Simulation summary

LDA run on GeBi₂Te₄, freestanding sheet finished: calculated band gap E_g = 0.92 eV
SevenNet-0 (machine-learned potential) run on Hf₃AlC (Pm3̄m, No. 221) finished: lowest ω_opt(Γ) (< 0 if imaginary) = 70.10 cm⁻¹
GGA-PBE run on Ba₃Cd₂As₄ (C2/m, No. 12), +0.5% biaxial strain in the (100) plane finished: a-axis lattice constant = 17.23 angstrom, unit-cell parameter b = 4.669 angstrom, c-axis lattice parameter = 7.440 angstrom, D_calc = 5.614 g/cm3, mean nearest-neighbour (NN) spacing = 2.927 angstrom, shortest Ba–neighbor distance in the first coordination shell = 3.298 angstrom [experimental value: Ba3Cd2As4 (C2/m): a = 17.089, b = 4.608, c = 7.304 Å (single crystal, 296 K, single-crystal X-ray diffraction, on the paper's own axes)]
GGA-PBE run on Pb₂SnS₂Te (I4mm, No. 107) finished: a-axis lattice constant = 4.273 angstrom, c-axis lattice parameter = 20.19 angstrom, D_calc = 6.531 g/cm3, mean nearest-neighbour (NN) spacing = 2.858 angstrom
GGA-PBEsol run on Ga₃NPAs (Cm, No. 8) finished: a-axis lattice constant = 12.22 angstrom, unit-cell parameter b = 3.674 angstrom, c-axis lattice parameter = 10.30 angstrom, D_calc = 5.207 g/cm3, mean nearest-neighbour (NN) spacing = 2.113 angstrom, lattice angle β of the conventional cell = 114.9 degrees
GGA-PBE run on MoCoCu₂ (Amm2, No. 38), +2% uniaxial strain along [100] finished: DOS within ~0.2 eV of E_F = 0.848 states/eV per atom, spin polarisation in the vicinity of the Fermi level = -20.33 %, highest spin moment of any atom = 0.556 μB, E(ε) − E(0) = 3.746 meV/atom, stress along the uniaxial loading direction (positive for tension) = 4.936 GPa
SevenNet-l3i5 (machine-learned potential) run on bcc Fe (Im-3m), +3% biaxial strain in the (001) plane finished: cell volume per atom = 11.7 Å³ per atom [experimental value: unstrained Fe (Im-3m): volume = 11.77 Å³/atom (300 K, diffraction)]
HSEsol run on SrCaTi2O6 (Cmcm) finished: calculated minimum direct band gap = 3.470 eV
r²SCAN run on BiFeO3 (P4mm), at 2 GPa finished: highest spin moment of any atom = 3.924 μB [experimental value: BiFeO3 (R3c) at ambient pressure: ordered moment = 3.8 μB (for Fe, approximate)]
MACE-MPA-0 (machine-learned potential) run on TaNbVN₃ (Pm, No. 6), +2.4% biaxial strain in the (100) plane, other dimensions held finished: E(ε) − E(0) = 26.41 meV/atom, average in-plane stress (tensile positive) = 16.28 GPa
MACE-MPA-0 (machine-learned potential) run on Na₂TaBiO₆ (P4/mmm, No. 123), +1% uniaxial strain along [100] finished: E(ε) − E(0) = 1.225 meV/atom, stress along the uniaxial loading direction (positive for tension) = 2.818 GPa
GGA-PBE run on K₂TaBiO₆ (P4/mmm, No. 123), on the lattice of K2TaNbO6 (remark: doubtful) finished: DOS within ~0.2 eV of E_F = 0.110 states/eV per atom
GGA-PBE run on SrCd₂As₂ (P3̄m1, No. 164), on the lattice of SrCd2P2 finished: lowest ω_opt(Γ) (< 0 if imaginary) = 65.72 cm⁻¹
optB88-vdW run on MoWS₄ (Cm, No. 8) finished: cell volume per atom = 18.2 Å³ per atom
GGA-PBEsol run on cubic double perovskite Sr₂MnWO₆ (Fm3̄m, No. 225) finished: magnetic moment = 0.37 μB per atom
MACE-MPA-0 (machine-learned potential) run on Sr₂SO₅ (C2/m, No. 12) finished: E_form = -2.46 eV per atom
GFN1-xTB (tight binding) run on W₃MoS₆Se₂ (Imm2, No. 44), +2% biaxial strain in the (010) plane, other dimensions held finished: directional harmonic mean hole mass ⟨1/m_h*⟩⁻¹ = 0.865 m_0, E(ε) − E(0) = 9.239 meV/atom, average in-plane stress (tensile positive) = 4.053 GPa
CHGNet 0.3.0 (machine-learned potential) run on VTaSe₄ (Cmmm, No. 65), +0.75% uniaxial strain along [001] finished: cell volume per atom = 23.0 Å³ per atom
GGA-PBEsol run on GeSn₂N₄ (P2₁/m, No. 11) finished: lowest ω_opt(Γ) (< 0 if imaginary) = 60.88 cm⁻¹
PBE+D3(BJ) run on CaF₂ (calcium fluoride) (Fm3̄m, No. 225) (remark: without LO-TO splitting) finished: highest Γ-point phonon frequency = 319 cm⁻¹ [experimental value: highest zone-centre phonon = 323 cm⁻¹ (fluorite, single crystal, 300 K, Raman spectroscopy)]
GGA-PBE run on MgCuSSe (Pmm2, No. 25) finished: DOS within ~0.2 eV of E_F = 0.699 states/eV per atom, avg. Fermi velocity v_F = 2.895 10⁵ m/s
LDA run on Hf₂Ta (P3̄m1, No. 164) finished: DOS within ~0.2 eV of E_F = 1.401 states/eV per atom
MACE-MPA-0 (machine-learned potential) run on TaSi₅C₆ (Pm, No. 6) finished: lowest ω_opt(Γ) (< 0 if imaginary) = 114.8 cm⁻¹
r2SCAN+rVV10 run on WMoTeSe₃ (P1, No. 1) finished: d_max from Se to its first coordination shell = 2.542 angstrom